First-principles data

According to DFT (r2SCAN), scandium lead tin oxide (Sc2PbSnO6) (R3, #146) has a lowest optical phonon at the zone centre (negative if imaginary) of 83.07 cm⁻¹, a mean electronic relative permittivity of 4.940, a long-wavelength refractive index (mean over directions) of 2.223 and a birefringence (extraordinary less ordinary index) of -0.057.
According to hybrid DFT (HSE06), GeSeSn2Te2 (C2, #5) has a theoretical smallest direct gap of 0.334 eV.
According to PBEsol on HSE06 bands with spin–orbit coupling, zinc-blende GaAs (F-43m) (+2.25% shear strain between [110] and [001]) has an electron mobility at 300 K (mean over directions) of 9423 cm²/(V s) and a hole mobility at 300 K (mean over directions) of 677.3 cm²/(V s). When unstrained GaAs (F-43m) is measured, the hole mobility is 400 cm²/(V s) (300 K, handbook's upper value for pure samples). When unstrained GaAs (ZnS type, F-43m) is measured, the electron mobility is 8500 cm²/(V s).
At the DFT (PBEsol) level, intermetallic SrAgGa3 (I4mm, #107) shows a bulk modulus of 61 GPa.
At the DFT (r2SCAN) level, barium lanthanum gallium germanide (BaLaGa2Ge2) (P-3m1, #164) shows a formation energy of -0.74 eV per atom.
According to SevenNet-l3i5 (machine-learned potential), cadmium indium oxide (Cd3In2O6) (R3m, #160) has an elastic constant C44 of 21.88 GPa, a Poisson's ratio (Hill average) of 0.399, a longitudinal speed of sound in a polycrystal of 4.839 km/s, a transverse speed of sound in a polycrystal of 1.986 km/s and an elastic Debye temperature of 267.9 K.
At the DFT (r2SCAN) level, CV2 (P-3m1) (+3% uniaxial strain along [0001]) (remark: without LO-TO splitting) shows a highest zone-center phonon of 676 cm⁻¹.
According to r²SCAN+SOC, C2SiV3 (P6_3/mmc, #194) has a formation energy of -0.60 eV per atom.
At the hybrid DFT (HSE06) level, Pt3Cu (P4/mmm) (on the lattice of Au3Cu) shows a density of states within about 0.2 eV of the Fermi level of 1.132 states/eV per atom and a mean Fermi velocity of 3.827 10⁵ m/s.
According to MACE-MPA-0 (machine-learned potential), SrPbTi2SnO8 (Cm) (remark: without LO-TO splitting) has a highest zone-center phonon of 629 cm⁻¹.
According to WC, intermetallic V3Mo2Pd (P4/mmm, #123) has a density of states within about 0.2 eV of the Fermi level of 1.072 states/eV per atom.
According to rVV10, S7Sn3TeV (P3m1, #156) has a density of states within about 0.4 eV of the Fermi level of 0.269 states/eV per atom, a spin polarisation near the Fermi level of 61.62 %, a shear modulus (Hill average) of 18.74 GPa, a Young's modulus (Hill average) of 47.84 GPa, an elastic constant C11 of 104.2 GPa and an elastic constant C12 of 35.65 GPa.
According to DFT (r2SCAN), CaCdCl2O2Pb (Cm, #8) has a static dielectric constant of 13.5.
At the DFT (r2SCAN) level, STeTl (Cmcm, #63) (at 4.5 GPa) shows a volume of 25.0 Å³ per atom.
At the hybrid DFT (HSE06) level, ordered In0.5Al0.5As0.25Sb0.75 (P3m1, #156) (remark: doubtful: it includes the strain energy of another functional's geometry) shows a formation energy of -0.28 eV per atom.
According to hybrid DFT (HSE06), Au4Ba2Cd2LiZn (C222, #21) has a volume of 25.1 Å³ per atom.